Benchmark for LaMgRh (Pnma)

### Volume
| source | value | notes |
|---|---|---|
| measured | 22.64 Å³/atom | diffraction |
| r2SCAN | 22.58 Å³/atom | calculated |